DFT results

Crystal, Space group, Functional, Lattice constant a [Å], Cell length b [Å], Unit-cell edge length c [Å], Volumetric mass density [g/cm3], avg. NN distance r_NN [Å], Average distance between Na and its 6 nearest neighbours [Å], expt.
Hf2CuNaSe5, Cmcm, PBE, 3.814, 14.09, 16.37, 6.333, 2.629, 3.136, "a = 3.782, b = 13.566, c = 16.207 Å (diffraction, on the paper's own axes)"